## BeZnSTe (space group No. 160), +1.6% [0001] uniaxial strain
DD-RSH-CAM results
calculated lowest direct bandgap: 1.790 eV

## BaYAgSe₃ (space group No. 63)
DFT-LDA results
calculated lowest direct bandgap: 1.487 eV

## ordered AlAs₀.₂₅Sb₀.₇₅ (space group No. 38), at 2 GPa
r2SCAN meta-GGA results
calculated lowest direct bandgap: 0.888 eV

## CdI2-type HfS₂, at 4.5 GPa
B3LYP results
calculated lowest direct bandgap: 2.933 eV

## zircon-type LuPO₄, -3% [001] uniaxial strain
HSE06 hybrid DFT results
calculated lowest direct bandgap: 8.220 eV
lab value: unstrained LuPO4 (I41/amd): band gap 8.27 eV (approximate)

## Y₂Sc₃In₂N₇ (space group No. 160), biaxially strained by -4.5% in the (0001) plane, cell otherwise fixed
HSE06 hybrid DFT results
calculated lowest direct bandgap: 1.933 eV
E_strain: 87.09 meV per atom
average in-plane stress (tensile positive): -27.26 GPa

## cubic AlN (space group No. 216), [110] axis strained by -3%, remaining dimensions unchanged
DFT (PBEsol) results
calculated lowest direct bandgap: 4.103 eV
lab value: AlN (F-43m): smallest direct gap 5.93 eV (film, spectroscopic ellipsometry)

## ScAgSeTe (space group No. 166), at 1.5 GPa
DD-r2SCANH results
calculated lowest direct bandgap: 1.990 eV